{"formula": "alpha-CeC2", "xc": "MS2", "spin magnetic moment of Ce [Bohr magnetons]": 0.75, "lab value": "ordered moment 1.74 μB (for Ce, 5 K, neutron powder diffraction)"}